{"compound": "CaFeN2 (calcium iron nitride)", "space_group": "P-1, triclinic", "method": "r²SCAN", "mass density [g cm⁻³]": 3.89, "cohesive energy of the solid [eV/atom]": 4.66}
{"compound": "CsGaS2-mC16", "method": "r²SCAN+rVV10", "E_f [eV/atom]": -1.25}
{"compound": "cadmium(II) hydroxide", "space_group": "Cmc2_1, orthorhombic", "method": "r²SCAN+D4", "atomic volume [Å³/atom]": 9.6, "experimental value": "Cd(OH)2 (Cm): volume 9.85 Å³/atom (diffraction)"}
{"compound": "Hg3CrO6", "space_group": "P-1", "method": "r²SCAN, on the structure from r²SCAN+rVV10", "high-frequency dielectric constant calculated with r2SCAN": 5.40}